Computed values

Crystal; Symmetry; Theory; Remark; Calculated bandgap energy [eV]; experiment
Ba5H18K2Mg3; R-3m; DD-RSH-CAM with spin-orbit coupling; -; 3.52; -
Ca6PtI10; P-1; DFT-HSE06; -; 3.07; -
Ba2LiTe3Tl; Cmce; DFT-HSE06; -; 1.50; -
C2Cr2Mn; Cmcm; DFT-PBEsol; -; 0.00; -
Al10CaTe20Zn4; I-4; DFT-HSE06; -; 2.65; -
Ge2HoLiTe4; Pbam; r2SCAN+rVV10; 4f levels left out; 1.00; -
As2Mg2O7; C2/c; an optimally tuned hybrid with spin-orbit coupling; -; 7.11; -
EuO16Sn12Sr3; P-6; r2SCANh; -; 1.26; -
zircon-type LaO4V; -; DFT-r2SCAN; -; 3.45; LaO4V (monoclinic monazite, P21/c): band gap 3.4 eV (powder, 300 K, diffuse reflectance)
NaS2Sm; R-3m; DD-r2SCANH; 4f levels left out; 3.72; -
Ge7O20Si3; Cmmm; evGW0; -; 5.81; -
CsH3SSe; Cm; DFT-HSE06; -; 4.09; -
SrCa3O2(O2)2; P4/nmm; DFT-HSE06; -; 4.44; -
AlAsO6Ti; P321; DFT-HSE06; -; 4.05; -
La2Nb2O7Br2; P42/m; DFT-HSE06; -; 2.99; -
NaGaO2; R-3m; DFT-HSE06; -; 5.12; -
chalcopyrite AgInTe2; -; DFT-HSE06; -; 0.99; band gap 1.0 eV (approximate)
AgBrFH; Cmc21; DFT-HSE06; -; 2.98; -
S2Si; Fdd2; DFT-HSE06; -; 4.13; -
Ag7F32MnO8TiV7; P1; DFT-HSE06; -; 2.56; -
GeS4Th; I41/a; DFT-HSE06; -; 1.60; -
Al2BeC2; P-4m2; HSE06 with spin-orbit coupling; -; 2.00; -
BMgO3Rb; C2/m; DFT-HSE06; -; 4.90; -
KMg15Zn15GaTe32; P1; HSEsol; -; 2.04; -
Fe8Ga; I4/mmm; DFT-r2SCAN; -; 0.00; -
AlRhO3; R-3; DFT-HSE06; -; 3.46; -
CdO5Se2; P21/c; DFT-HSE06; -; 4.82; -
RbSi3BP4; P21/m; DFT-HSE06; -; 2.27; -
CuP3Si4; Cm; DD-r2SCANH with spin-orbit coupling; -; 0.71; -
calcium ferrite-type CaAl2O4; Pnma; DD-r2SCANH; -; 8.44; -
Sc3Te4; I-43m; DFT-r2SCAN; -; 0.00; -
Cu2HLu2O3SSe; R-3m; r2SCAN+D4; -; 0.00; -